Computed values

With HSEsol, we obtain for a sheet of GaB3N2P2 a calculated bandgap energy of 2.53 eV.
With HSE06, we obtain for Co2WSi3 [No. 115] (biaxial ε∥ = +0.8%, (001) plane) a calculated bandgap energy of 0.70 eV.
Calculations on Al2NP [No. 31] with HSE06 yield a calculated bandgap energy of 1.04 eV.
With HSEsol, we obtain for Cs2SnCl4I2 [No. 139] a calculated bandgap energy of 2.26 eV.
Calculations on cobalt metaborate [No. 15] (magnetic ordering: 90° spiral) with PBEsol (remark: doubtful: the gap is so narrow that the bands may be crossed or inverted) yield a calculated bandgap energy of 0.03 eV.
With HSE06+D3(BJ), we obtain for LiCoCl3 [Cmc21] (spins alternating (001) planes) a calculated bandgap energy of 4.20 eV.
With HSE06, we obtain for Hg2Zn2SeTe3 [P3m1] a calculated bandgap energy of 0.35 eV.
Calculations on yttrium orthotantalate [No. 115] (at 2.5 gigapascals) with HSE06@PBE yield a calculated bandgap energy of 4.39 eV. When YTaO4 (phase not stated) at ambient pressure is measured, the optical gap is 5.1 eV (absorbance spectrum).
Calculations on CrB2 [R-3m] (+2.4% biaxial strain in the (10-10) plane) with optB88-vdW yield a calculated bandgap energy of 0.00 eV. In the lab, unstrained CrB2 (P6/mmm) shows a band gap of 0 eV (a metal, no gap).
Calculations on V2Pd2GeSi [Pmc21] (on the lattice of Ta2Pd2GeSi) with HSE06 yield a calculated bandgap energy of 0.00 eV.
With r²SCAN, we obtain for Cr2HgN [No. 59] a calculated bandgap energy of 0.00 eV.
With r²SCAN, we obtain for MgZnGeSiAs4 [No. 82] (+1.2% [110] uniaxial strain) a calculated bandgap energy of 1.28 eV.
With HSE06, we obtain for TiMnTe4 [P-3m1] (+3% biaxial strain in the (0001) plane, other dimensions held) a calculated bandgap energy of 0.00 eV.
Calculations on Al3GaSe6 [No. 8] (biaxial ε∥ = +1.5%, (001) plane) with HSEsol yield a calculated bandgap energy of 2.98 eV.
Calculations on WC-type niobium(III) nitride (+4.5% shear deformation between [11-20] and [1-100]) with LDA yield a calculated bandgap energy of 0.00 eV. Experiment gives unstrained NbN (phase not stated) a band gap of 0 eV (a metal, no gap).
With PBEsol+D3, we obtain for In3AlP2Sb2 [P3m1] (-1% biaxial strain in the (10-10) plane) a calculated bandgap energy of 0.00 eV.
Calculations on Sc2GeO5 [No. 15] (+1% [010] uniaxial strain) with DD-r2SCANH yield a calculated bandgap energy of 7.48 eV.
Calculations on Nb2TaVGe2 [Immm] (on the lattice of Hf2TaVGe2) with r²SCAN yield a calculated bandgap energy of 0.00 eV.
Calculations on 4H-zinc monosulfide (+3.6% shear deformation between [0001] and [1-100]) with PBE0 yield a calculated bandgap energy of 3.88 eV. Measurements on unstrained ZnS (4H, P63mc) find a band gap of 3.85 eV.
Calculations on InNaS [No. 166] with HSE06 yield a calculated bandgap energy of 0.00 eV.
With PBEsol, we obtain for Pb2SnZnTe4 [P4/mmm] (at 8 GPa) a calculated bandgap energy of 0.00 eV.
With r²SCAN, we obtain for LaPtPdIn2 [No. 129] (remark: doubtful: it relaxed to a cell whose proportions differ from the given one's by over 8%) a calculated bandgap energy of 0.00 eV.
Calculations on AgCu3Ga3 [No. 107] (in the unit cell of AgCu3Al3) with HSE06 yield a calculated bandgap energy of 0.00 eV.
Calculations on Mg2ZrSiO6 [No. 146] with RS-DDH yield a calculated bandgap energy of 7.11 eV.
With WC, we obtain for PdGa [No. 221] a calculated bandgap energy of 0.00 eV.
Calculations on Ba3CaHf2O8 [No. 164] with vdW-DF-cx yield a calculated bandgap energy of 3.74 eV.
Calculations on CrBiS2 [R-3m] with HISS yield a calculated bandgap energy of 0.00 eV.
Calculations on rutile nickelous fluoride with HSEsol yield a calculated bandgap energy of 5.71 eV. When NiF2 (P42/mnm) is measured, the band gap is 9.0 eV.
Calculations on Sc2Ir [No. 140] with r²SCAN yield a calculated bandgap energy of 0.00 eV.
Calculations on monofluorosilane [No. 14] (+2.25% shear deformation between [001] and [010]) with TASK yield a calculated bandgap energy of 8.74 eV.
Calculations on carbon dioxide-III (at 4 gigapascals) with DD-RSH-CAM yield a calculated bandgap energy of 11.92 eV.
Calculations on NaCaIrH6 [P42/mmc] with HSE06 yield a calculated bandgap energy of 4.62 eV.